First-principles data

crystal  space group  system  theory  remark  result  experiment
NiSrSb2O6  R3, #146  -  DFT-r2SCAN  -  highest spin magnetic moment among all atomic sites 1.658 Bohr magnetons  -
Cu7Pd3  C2/m, #12  -  MACE-MPA-0 (machine-learned potential)  -  bulk elastic modulus 142 GPa  -
hexagonal close-packed argon  -  -  HISS  -  computed band gap 11.08 eV  Ar (fcc, Fm-3m): band gap 14.2 eV
Mo4W3  Fmm2, #42  at 4 GPa  DFT-r2SCAN  -  average DOS within approximately ±0.2 eV of the Fermi level 0.519 states/eV per atom  -
GaFeI6  Cm, #8  at 2 GPa  mTASK  -  highest spin magnetic moment among all atomic sites 3.896 Bohr magnetons  -
TaZrHfTe6  Cm, #8  -  optB88-vdW  -  average DOS within approximately ±0.2 eV of the Fermi level 0.474 states/eV per atom  -
D023 Pd3Mn  -  -1.5% biaxial strain in the (001) plane  DFT-r2SCAN  -  net magnetic moment μ 1.23 μ_B/atom  -
Ru3HfC  Pm-3m, #221  +0.8% biaxial strain in the (110) plane  BLYP  -  average DOS within approximately ±0.2 eV of the Fermi level 0.310 states/eV per atom  -
SnScCl5  Immm, #71  -  DFT-PBEsol  -  E_f -1.60 eV atom⁻¹  -
PdIrFe4Si2  P-4m2, #115  -  DFT (LDA)  doubtful: it relaxed to a cell whose proportions differ from the given one's by over 8%  V/N 11.6 A^3/atom  -
Ni5Si  C2/m, #12  on the lattice of Cu5Si  WC  -  computed band gap 0.00 eV  -
Zn3Hg3Se5Te  P3m1, #156  -  DFT-PBEsol  -  bulk elastic modulus 54 GPa  -
Pt2NiPdO8  P-1  -  rVV10  -  V/N 11.4 A^3/atom  -
TiSHCl  R3m, #160  -1.6% biaxial strain in the (0001) plane  CHGNet 0.3.0+D3(BJ) (machine-learned potential)  -  strain energy per atom 4.085 meV per atom; mean in-plane stress σ∥ (positive = tensile) -2.775 GPa  -
Sn2GaAlBa2H2  P3m1, #156  +2.25% uniaxial strain along [0001]  PBE0  -  computed band gap 1.61 eV  -
GaZn5Mn2  Pbam, #55  -  PET-OMat-S (machine-learned potential)  -  bulk elastic modulus 31 GPa  -
Fe2YGe2  I4/mmm, #139  -  DFT-HSE06  -  V/N 17.0 A^3/atom  -
Al6NiRu3  Amm2, #38  -  HISS  -  computed band gap 0.00 eV  -
Li2Co5Fe  I4/mmm, #139  -  DFT-PBEsol  -  lattice parameter a 3.979 angstrom; unit-cell parameter c 10.90 angstrom; ρ 7.017 g/cm^3; average nearest-neighbor distance 2.400 angstrom; shortest Fe–X distance (X in the first shell) 2.392 angstrom; distance from Fe to its farthest first-shell neighbor 2.392 angstrom  -
RhLa3S2  I4/mmm, #139  -  DFT-PBEsol  without LO-TO splitting  highest-frequency Γ mode without LO–TO splitting 244 cm^-1  -
silver thioarsenate (Ag3AsS4)  Pmn2_1, #31  +4.5% shear strain between [100] and [010]  MS-B86bl  -  electron band mass 0.16 mₑ  -
RhHfGe  Pnma, #62  -  DFT-HSE06  -  V/N 16.3 A^3/atom  -
Ni3IrSiGe  P-6m2, #187  -  rSCAN  -  average DOS within approximately ±0.2 eV of the Fermi level 0.567 states/eV per atom  -
MnMgTeO6  P312, #149  at 8 GPa  DFT (LDA)  not the ground state  electron band mass 0.91 mₑ  -
LaAu4Al3  P4/mmm  -  DFT-r2SCAN  -  computed band gap 0.00 eV  -
Na2CdBr4  Cmmm  -1.5% uniaxial strain along [001]  rSCAN  doubtful  harmonic mean of the directional hole effective masses 1.716 mₑ  -
Cr3K2CsTe6  C2/m, #12  spins alternating (100) planes  PBEsol+SOC  doubtful: it includes the strain energy of another functional's geometry  energy relative to the FM-initialized state 85.20 meV per Cr atom  -
1T-palladium diselenide  -  -  LAK  doubtful: it relaxed to a cell whose proportions differ from the given one's by over 8%  V/N 23.3 A^3/atom  PdSe2 (Pbca): volume 21.20 Å³/atom (diffraction)
CoMgLi2N2  R3m, #160  -  PBEsol+SOC  not the ground state  average DOS within approximately ±0.2 eV of the Fermi level 0.410 states/eV per atom; highest spin magnetic moment among all atomic sites 1.666 Bohr magnetons; magnitude of the largest atomic orbital magnetic moment 0.051 Bohr magnetons  -
NiCoGe2Si2  R3m, #160  -  DFT (LDA)  doubtful: it includes the strain energy of another functional's geometry  E_f -0.39 eV atom⁻¹  -
AlTaN  P4/nmm, #129  -  DFT-PBEsol  -  frequency of the lowest Γ-point optical mode (negative values denote imaginary frequencies) 90.01 cm^-1  -
HfZn4GeO8  C2/m, #12  -  SevenNet-l3i5+D3(BJ) (machine-learned potential)  -  E_f -1.92 eV atom⁻¹  -